First-principles data

According to LDA, CdHg₃STe₃ [Pmm2] (remark: without LO-TO splitting) has a top zone-centre optical mode of 247 cm^-1.
At the r²SCAN+rVV10 level, Mn₂CuAl [Pmmm] shows a mean density of states in a window of roughly ±0.2 eV centred on E_F of 0.609 states/eV per atom, a mean magnitude of the group velocity on the Fermi surface of 3.734 10⁵ m/s, a spin polarization P close to the Fermi level of -53.06 % and a highest spin magnetic moment among all atomic sites of 3.258 μB.
According to GGA-PBE, HfTa₂NbN₄ [Cmmm] (at 3 GPa) has a mean density of states in a window of roughly ±0.2 eV centred on E_F of 0.380 states/eV per atom.
At the GGA-PBE level, LiAgH2 [R-3m] (remark: doubtful: it includes the strain energy of another functional's geometry) shows a formation enthalpy of 0.0 eV per atom.
According to GGA-PBE, Ca5Co17Ge6Si2 [Amm2] has a highest spin magnetic moment among all atomic sites of 1.320 μB.
According to MACE-MPA-0 (machine-learned potential), Lu2ScTiO6 [I4/m] has a frequency of the lowest Γ-point optical mode (negative values denote imaginary frequencies) of -233.3 cm^-1.
According to GGA-PBE, BaPI [Cc] has a G_Hill of 9.08 GPa and a VRH Young's modulus of 24.44 GPa.
According to PBE0, ordered Sr₀.₅Ca₀.₅F₂ [P4/nmm] has a calculated E_g of 10.0 eV.
At the GGA-PBEsol level, TlIn [Fd3̄m] shows a calculated E_g of 0.0 eV. Experiment gives TlIn (phase not stated) a band gap of 0 eV (a metal, no gap).
At the PBE+U level, SrMo₂Cr₂O₉ [I4/mmm] shows a highest spin magnetic moment among all atomic sites of 3.410 μB.
At the RPBE level, In₇BP₆As₂ [Pm] shows a m_h* (harmonic average over directions) of 0.118 m_0.
According to PBE+D3(BJ), K2NaAlF6 [Fm-3m] (+1% biaxial strain in the (111) plane) (remark: doubtful) has a m_h* (harmonic average over directions) of 3.760 m_0.
At the GFN1-xTB (tight binding) level, SnSi₅C₃Ge₃ [P3m1] shows a mean density of states in a window of roughly ±0.4 eV centred on E_F of 0.098 states/eV per atom.
According to PBE+D3(BJ), GaTaAs₂Br₂ [Pm] (at 0.5 GPa) has a calculated E_g of 0.3 eV.
At the GGA-PBEsol level, InAl5P6 [Pmm2] (on the lattice of InAl5As6) shows a mean NN distance of 2.464 Å and an average P-site bond length (4 nearest neighbors) of 2.486 Å.
According to r²SCAN+D3(BJ), bcc In has a cell volume per atom of 26 Å3/atom. When In (I4/mmm) is measured, the volume is 25.49 Å³/atom (diffraction).